Calculated properties

| formula | space group | system | method | remark | result | lab value |
|---|---|---|---|---|---|---|
| Au$_5$Ga$_2$SnPb | #8 | - | HSE06 hybrid DFT | - | calculated bandgap 0.00 eV | - |
| PdNi$_4$S$_8$ | #216 | (001) slab, 14.2 Å slab | r2SCAN+rVV10 | - | electron work function 5.55 eV | - |
| SrHfIr2Al | I-4m2 | - | optB88-vdW | doubtful: it includes the strain energy of another functional's geometry | enthalpy of formation -0.86 eV atom⁻¹ | - |
| NiAu | P4/nmm | (110) surface, 8.0 Å film | HSE06 hybrid DFT | doubtful: the cells may be in different spin or electronic states, so their differences needn't come from the stated change | density of states within about 0.2 eV of the Fermi energy 0.243 states/eV per atom; spin polarisation of the electronic states near the Fermi level 6.71 %; maximum site-projected spin moment 0.994 Bohr magnetons | - |
| Li2UBr6 | C2/m | - | GGA-PBEsol | - | lattice parameter along the a axis 6.949 Å; cell parameter along the b axis 11.68 Å; unit-cell parameter c 6.845 Å; density 4.681 g/cm³; mean nearest-neighbour distance 2.682 Å; conventional unit cell angle β 110.9 deg | - |
| Ga$_3$Al$_2$BAs$_6$ | #1 | cadmium substitutional on aluminum (CdAl) (site 1 of 2), 1-in-4 replacement | HSE06 hybrid DFT | - | calculated widest band gap in the vicinity of the Fermi level 0.663 eV; calculated energy gap between occupied and unoccupied states 0.000 eV | - |
| Ag$_2$CrO$_2$ | #164 | (10$\bar{1}$0) slab, 10.1 Å slab | r2SCAN meta-GGA | - | magnetic moment 0.55 Bohr magnetons per atom | - |
| HfNiAl | #189 | - | r2SCAN meta-GGA | - | lattice parameter along the a axis 6.835 Å; unit-cell parameter c 3.416 Å; density 9.521 g/cm³; mean nearest-neighbour distance 2.548 Å; min. internuclear distance 2.415 Å | - |
| HfMo$_2$Ti$_2$S$_5$Se$_5$ | #8 | - | r2SCAN+rVV10 | doubtful: the cell and its end members may not have kept one structure | energy relative to the composition-weighted average of Hf$_3$Ti$_2$S$_5$Se$_5$ and Mo$_3$Ti$_2$S$_5$Se$_5$ in their Cm forms 57.20 meV/atom | - |
| MnAs$_2$F$_{12}$ | #2 | 2D form, 2-layer-thick film | HSEsol | - | magnetic moment 0.33 Bohr magnetons per atom | - |
| monoclinic tantalum(IV) telluride | #12 | titanium substitutional on tantalum (TiTa) (site 1 of 2), 1-in-9 replacement | r2SCAN meta-GGA | doubtful: it includes the strain energy of another functional's geometry | substitutional energy -0.89 eV | - |
| Pb$_2$CdSeTe$_2$ | #44 | - | PET-OMat-S (machine-learned potential) | without LO-TO splitting | ω$_{max}$(Γ) 113 cm⁻¹ | - |
| chalcopyrite copper aluminum selenide | - | tin substitutional on selenium (SnSe), 1-in-16 replacement | optB88-vdW | - | calculated widest band gap in the vicinity of the Fermi level 0.397 eV; calculated energy gap between occupied and unoccupied states 0.000 eV | undoped CuAlSe2 (I-42d): band gap = 2.5 eV (optical absorption and thermoreflectance) |
| Ti$_3$V$_2$N$_4$ | #12 | - | GGA-PBEsol | - | enthalpy of formation -1.63 eV atom⁻¹ | - |
| zinc orthosilicate phase II | - | - | AM05 | - | calculated widest band gap in the vicinity of the Fermi level 2.916 eV; calculated energy gap between occupied and unoccupied states 2.916 eV | Zn2SiO4 (willemite, R-3): band gap = 5.4 eV |
| Co$_7$Ni$_2$ | #162 | (0001) slab, 12.0 Å slab | PBEsol+DMFT | - | largest screened d-shell local moment in the paramagnetic phase 1.137 Bohr magnetons; max. instantaneous d moment 1.727 Bohr magnetons; ratio of the quasiparticle effective mass to the band mass 2.662 | - |